- AgPS3 [C2/m, No. 12]: PBE shortest interatomic distance 2.012 Å
- Al3Co [Pm-3m, No. 221]: PBE cell volume per atom 13.7 A^3/atom
- L12 Ni3Mn [Pm-3m], (111) surface, 6.1 Å film: PBEsol electronic density of states near the Fermi level (within about 0.2 eV) 1.363 states/eV per atom, spin polarization near the Fermi level -29.40 %, largest single-site spin moment (m_max) 3.425 Bohr magnetons
- (100)-oriented BaCdSbF surface [P4/nmm, No. 129], 9.3 Å slab: rev-vdW-DF2 ionisation energy 3.37 eV
- H2NiO2 [P-3m1, No. 164], 2D form, 1 layer thick: r2SCAN+rVV10 harmonic average of the effective mass of holes over crystal directions 1.148 m0, largest single-site spin moment (m_max) 1.685 Bohr magnetons
- Ni3Sn4 [C2/m], (001) surface, 10.0 Å film: PET-OMat-S (machine-learned potential) surface energy 0.84 J/m^2
- Ga6TeSe2S3, 2D form: HSE06 (remark: doubtful) EA 3.49 eV
- CdTeMoO6 [P-421m, No. 113]: PET-OMat-S+D3(BJ) (machine-learned potential) cell volume per atom 14.2 A^3/atom [experimental value: volume = 14.07 Å³/atom (293 K, diffraction)]
- InGa2Al3AsP5 [Cm, No. 8]: r2SCAN (remark: doubtful) average electron effective mass 0.25 m0
- Ge6TeS5, sheet: GLLB-SC calculated band gap 1.99 eV
- RuCoNi2PtAl5 [Amm2, No. 38]: PBE cell volume per atom 12.9 A^3/atom
- La2FeCoSi2 [P-4m2, No. 115], neutral silicon on the iron site, supercell of 24 atoms: PBE electronic density of states near the Fermi level (within about 0.4 eV) 0.677 states/eV per atom, spin polarization near the Fermi level 4.26 %, net spin magnetization integrated over the cell 0.468 Bohr magnetons, largest single-site spin moment (m_max) 0.068 Bohr magnetons
- TiCuAl4 [I-4m2, No. 119], neutral missing copper atom, supercell of 24 atoms: PBE electronic density of states near the Fermi level (within about 0.4 eV) 0.444 states/eV per atom
- MoSiC2 [P3m1, No. 156]: SevenNet-0 (machine-learned potential) bulk modulus 194 GPa
- SnGeO4 [P-421m]: revTPSS calculated smallest direct gap 1.237 eV
- Zn2SnSiN4 [Pc, No. 7]: PBE cell volume per atom 12.2 A^3/atom